Simulation summary

* Na3SmBr6 (R-3): r2SCAN highest spin moment of any atom 4.965 μ_B
* WMo2VTe8 (P3m1): rVV10 (remark: doubtful: the moment doesn't fit the electron count, so bands are partly filled on this k-mesh) highest spin moment of any atom 1.024 μ_B
* (1 0 0)-oriented beta-RbCrCl3 surface, 6.0 Å thin film: HSE06 (remark: not the ground state) highest spin moment of any atom 3.628 μ_B
* Bi4Fe8SO17 (Pm): rMGGAC (remark: not the ground state) highest spin moment of any atom 4.231 μ_B
* NiTa2F12 (P-1): r2SCAN+rVV10 highest spin moment of any atom 1.775 μ_B
* Cs2MnF5 (P4/mmm): PBEsol+SOC (remark: not the ground state) highest spin moment of any atom 3.639 μ_B, max. abs. orbital moment on a single atom 0.032 μ_B
* (11-20)-oriented Mg2NiO3 surface (P-3m1), 8.9 Å thin film: r2SCAN+rVV10 highest spin moment of any atom 1.665 μ_B
* (1 0 0)-oriented Sr2Cu2CoO2S2 surface (I4/mmm), 7.6 Å thin film: HSE06 highest spin moment of any atom 2.555 μ_B
* Th3P4-type U3Sb4: TM highest spin moment of any atom 2.059 μ_B; vs experiment: ordered moment 1.72 μB (Th3P4 type, for U, U1-4 sites, net moment along [001])
* VS2 (Cmce), sheet, number of layers: 1: r2SCAN+D3(BJ) highest spin moment of any atom 1.041 μ_B
* CaZnTeO5 (C2/c), neutral Zn on the Te site (Zn_Te), cell size N_atoms = 32: r2SCAN highest spin moment of any atom 0.697 μ_B
* ScBi2S4Br (C2/m), neutral S on the Br site (S_Br), cell size N_atoms = 48: DD-r2SCANH (remark: doubtful: differences from other cells or methods may come from unequal k-meshes, smearings or other settings) highest spin moment of any atom 0.868 μ_B
* MnHfF6 (Fm-3m): TASK highest spin moment of any atom 4.720 μ_B
* MoInO4 (P21/c), (001) surface, 7.3 Å film: LDA highest spin moment of any atom 0.000 μ_B
* (1 1 0)-oriented NiTaO4 surface (I4_1md), 11.6 Å thin film: SOGGA highest spin moment of any atom 0.804 μ_B
* NpOSe (P4/nmm), (100) surface, 9.5 Å film: PBEsol+U (remark: doubtful: the result may have an error that comes from the set-up or the analysis) highest spin moment of any atom 2.793 μ_B
* Ba2LaRuO6 (R-3): MGGAC (remark: not the ground state) highest spin moment of any atom 2.246 μ_B; vs experiment: Ba2LaRuO6 (P-1): ordered moment 1.96 μB (powder, for Ru, neutron diffraction)
* Ba2La2CoTe2O12 (R-3): r2SCAN+rVV10 highest spin moment of any atom 2.627 μ_B; vs experiment: ordered moment 0.63 μB (for Co, 1.6 K, powder neutron diffraction)
* K2PuCl6 (C2/m), (110) surface, 11.7 Å film: LDA+U highest spin moment of any atom 3.996 μ_B
* TlCrC2O6 (R-3): AM05 highest spin moment of any atom 2.855 μ_B
* Ba4Mn3NiAs4N2 (P1): HSE06 (remark: doubtful) highest spin moment of any atom 4.143 μ_B
* InGaZnO4 (R3m), Ir substituting for Ga, 1 in 4: DSH (remark: doubtful: differences from other cells or methods may come from unequal k-meshes, smearings or other settings) highest spin moment of any atom 1.517 μ_B
* CsNaPH (P3m1), Ca substituting for Na, 1 in 9: TASK (remark: doubtful: the result may have an error that comes from the set-up or the analysis) highest spin moment of any atom 0.061 μ_B
* (0 0 1)-oriented FeTeO3F surface (P2_1/c), 6.2 Å thin film: r2SCAN+rVV10 (remark: not the ground state) highest spin moment of any atom 3.848 μ_B